Simulation summary

compound	symmetry	system	theory	remark	result	observed
zinc-blende BP	-	-1% uniaxial strain parallel to [111]	PBE+D3(BJ)	-	calculated bandgap 1.12 eV	unstrained BP (F-43m): band gap 2.1 eV
InGaAl4N6	Cm	-0.75% uniaxial strain along [010]	GGA-PBEsol	doubtful	hole eff. mass (directional harmonic avg.) 0.828 mₑ	-
GeS2	-	sheet	GGA-PBEsol	-	E_vac − E_CBM 4.17 eV	-
trigonal TaWMo3As5	P3m1, No. 156	-	MS2	doubtful: it includes the strain energy of another functional's geometry	formation enthalpy -0.27 eV atom⁻¹	-
trigonal HfSi3C4	P3m1, No. 156	-	RPBE	doubtful: it includes the strain energy of another functional's geometry	formation enthalpy -0.12 eV atom⁻¹	-
tetragonal BaTiO3	P4mm	+1% biaxial strain in the (001) plane	PET-OMat-S (machine-learned potential)	without LO-TO splitting	top zone-centre optical mode 556 cm⁻¹	unstrained BaTiO3 (tetragonal perovskite, P4mm): highest zone-centre phonon 520 cm⁻¹ (powder, 300 K, Raman spectroscopy)
hexagonal NaSb3O9	P6/mmm, No. 191	-	PET-OMAD-S (machine-learned potential)	-	mean atomic volume 14.4 Å³ per atom	-
GaAlO3	Cm	-1% biaxial strain in the (001) plane	GGA-PBEsol	-	CBM effective mass 0.32 mₑ	-
triclinic ordered Cs0.5K0.5AsF6	P-1, No. 2	-	PET-MAD-S 1.6 (machine-learned potential)	-	formation enthalpy -2.67 eV atom⁻¹	-
ZrTe2	-	2D sheet, uniaxial Δa/a_0 = +0.5%, with a the shortest lattice vector	GGA-PBE	-	lowest Γ-point phonon frequency excluding acoustic modes (imaginary reported as negative) 95.13 cm⁻¹	-
monoclinic Ge2SiN4	Cc, No. 9	uniaxial [010] strain of -3%, laterally clamped	GGA-PBEsol	doubtful	hole eff. mass (directional harmonic avg.) 1.287 mₑ	-
orthorhombic TiTaO4	Cmmm, No. 65	-	rSCAN	-	magnetization M 0.14 Bohr magnetons per atom	-